First-principles data

With DD-PBE0, we obtain for Al2GeS (I-42d) a computed band-gap energy of 1.73 eV.
With HSE06 hybrid DFT, we obtain for Si2CN4 (Aea2) (under uniaxial strain of -2.4% in the [100] direction) a min. optical phonon freq. at Γ (imag. as negative) of 102.1 cm^-1.
With r2SCAN meta-GGA, we obtain for TlAsF6 (R-3m) a cell volume per atom of 15.5 Å³ per atom.
With r2SCAN meta-GGA, we obtain for RaAg2Cl6 (Immm) a cell volume per atom of 27.6 Å³ per atom.
Calculations on LaGe2TaO8 (I-4m2) with PET-OMat-S (machine-learned potential) yield a cell volume per atom of 13.0 Å³ per atom.
With r2SCAN meta-GGA, we obtain for CsLiPdH2 (I4mm) a cell volume per atom of 19.8 Å³ per atom.
With AM05, we obtain for MnCo4Cd2In (Pmmm) (using the MnCo4Al2In cell parameters) a DOS near EF (about ±0.2 eV) of 1.018 states/eV per atom, a DOS spin polarization near EF of -10.33 % and a maximum atom-resolved spin moment of 2.631 Bohr magnetons.
Calculations on TeBiI (P3m1) with r2SCAN+D3(BJ) yield a crystal density of 6.647 g/cm3, an average nearest-neighbor distance of 3.118 Å, an a of 4.364 Å, a lattice constant c of 7.022 Å and a Bi-site bond length averaged over the 6 nearest neighbours of 3.158 Å. In experiments on it, the density is 6.91 g/cm³ and a = 4.339, c = 6.854 Å (hexagonal layered polar ambient-pressure phase, x-ray diffraction).
With LDA (VWN), we obtain for MoC (Cmcm) (at 12 GPa) a computed band-gap energy of 0.00 eV. As measured, MoC (NaCl type, Fm-3m) at ambient pressure has a band gap of 0 eV (a metal, no gap).
With DFT (PBEsol), we obtain for MgBeCd4Se2Te4 (C2) (+2% uniaxial strain along [010]) (remark: doubtful) a total (electronic + ionic) dielectric constant of 10.9.
Calculations on Ti2MoC (C2/m) with HSE06 hybrid DFT yield a computed band-gap energy of 0.00 eV.
With DFT (PBEsol), we obtain for Hf6PtAl2 (P-62m) (at 8 GPa) a computed band-gap energy of 0.00 eV.
With DFT (PBEsol), we obtain for HfRuRhGa (F-43m) ((001)-plane biaxial strain: +4.5%) a cell volume per atom of 15.8 Å³ per atom.
Calculations on Cs2Pb2Br3Cl3 (Cm) with vdW-DF-cx (remark: doubtful: it includes the strain energy of another functional's geometry) yield a formation energy from the elements of -1.59 eV per atom.
With PBEsol+DMFT, we obtain for TiSn2S3Se3 (P3m1) a max. long-lived d moment (PM state) of 0.000 Bohr magnetons and a largest instantaneous d-shell magnetic moment of 1.430 Bohr magnetons.
Calculations on IrB2 (Pmmn) with MS-B86bl yield a formation energy from the elements of -0.06 eV per atom.